Within r2SCAN meta-GGA, a (11-20) slab of rhombohedral KScSeTe (space group R3m) (4.1 Å film) is found to have an ionization potential of 5.24 eV.

Within rev-vdW-DF2, a (100) slab of tetragonal YFeB (space group P4/nmm) (8.8 Å film) is found to have a net magnetic moment of 0.00 μB per atom.

YZr11Ti12Ir12 (space group Cm) was studied in DFT (PBEsol), where its density of states within about 0.4 eV of the Fermi level equals 0.805 states/eV per atom.

A (10-10) slab of rhombohedral SrPd2Al (space group R-3m) (10.0 Å film) was studied in r²SCAN+rVV10, where its surface energy equals 1.40 J/m².

A (11-20) slab of rhombohedral TiNbC (space group R3m) (4.6 Å film) was studied in AM05 (remark: doubtful: it includes the strain energy of another functional's geometry), where its surface energy equals 3.27 J/m².

Within r2SCAN meta-GGA, a (110) slab of tetragonal Fe2Pd3Au (space group P4/mmm) (7.7 Å film) is found to have a net magnetic moment of 1.25 μB per atom.

Within optB88-vdW, Ir_Ti in A15 Ti3Pt (1 in 24) (remark: doubtful: it includes the strain energy of another functional's geometry) is found to have a substitution energy of -1.35 eV.

Within PET-OMat-S (machine-learned potential), KNaZnO2 (space group C2/c) is found to have a volume of 15.7 Å³ per atom. As measured, KNaZnO2 (P21/c) has a volume of 15.13 Å³/atom (diffraction).